Simulation summary

According to r2SCAN, the (103) surface of Sc3AsS2 (Immm) (remark: on (103), N next to Sc, H to As and Sc) has a barrier to splitting adsorbed NH3 in r2SCAN of 1.62 eV, a barrier to splitting gaseous NH3 in r2SCAN of 0.72 eV and a transition-state energy for splitting NH3 in r2SCAN of 0.717 eV.
According to r²SCAN+U, rosiaite-type MnSb2O6 has a formation energy of -1.76 eV per atom.
According to the study of adsorption in HSE06+D4 (starting from r²SCAN's structures), a (114)-oriented Ba3Au4Ge4 surface (Immm, orthorhombic) has an adsorption energy of H by HSE06+D4 of -0.28 eV, an adsorption energy of N by HSE06+D4 of 0.13 eV and an adsorption energy of H less that of N by HSE06+D4 of -0.40 eV.
At the PBEsol level, Sc9Al3O2 (P-3m1, trigonal) shows a density of 3.45 g/cm³, an energy above competing phases of 20 meV/atom and a states at Fermi level of 1.06 per eV per atom.
At the r2SCAN level, Y3CoO6 (Cmc2_1, orthorhombic) shows a volume of 13.2 Å³ per atom.
According to r²SCAN+rVV10, MnSn3Ge8Te12 (Cm) has a formation energy of -0.11 eV per atom.
According to SCAN, dmitryivanovite (CaAl2O4) has a volume of 12.4 Å³ per atom. In experiments on it, the volume is 12.76 Å³/atom (diffraction).
At the r2SCAN level, Ca2LaSi4 (Immm, orthorhombic) shows a bulk modulus of 69 GPa.